LDA gives a two-dimensional (2D) nanosheet of chromium silicon telluride in R-3, No. 148 (2 layers) an EA of 4.83 eV.
PBE0@PBE gives a sheet of Sn2SSe in P21/m (2 layers) an EA of 3.16 eV.
HSE06@PBE predicts that the (100) surface of Ga4AlP5 in Imm2 (7.8 Å film) (remark: doubtful: the k-points may have missed a band edge, or a crossing of bands) has an EA of 3.88 eV.
PBE+D3(BJ) gives a two-dimensional (2D) nanosheet of α-mercury(II) iodide in P42/nmc, No. 137 (3 layers) an EA of 4.67 eV.
HSE06@PBE predicts that a two-dimensional (2D) nanosheet of γ-indium monoselenide in R3m, No. 160 (3 layers) has an EA of 4.50 eV. Measurements on InSe (layered, R3m) find an electron affinity of 4.45 eV (few layers).
rev-vdW-DF2 predicts that a sheet of Ge2SSe in P21/m (3 layers) has an EA of 3.79 eV.
RPBE+D3 predicts that a two-dimensional (2D) nanosheet of germanium carbide has an EA of 2.65 eV.
PBE gives Ge2SiN4 (010) in P21/m, No. 11 (6.1 Å film) an EA of 4.81 eV.
PBEsol gives the (110) surface of ScAlN2 in P4/mmm (4.3 Å film) an EA of 2.47 eV.
SCAN predicts that a two-dimensional (2D) nanosheet of rhombohedral chromium(III) bromide (2 layers) has an EA of 4.52 eV.
PBE gives a two-dimensional (2D) nanosheet of gallium(II) sulfide an EA of 3.93 eV.
PBEsol gives baddeleyite-type NbNO (010) (5.0 Å film) an EA of 2.29 eV.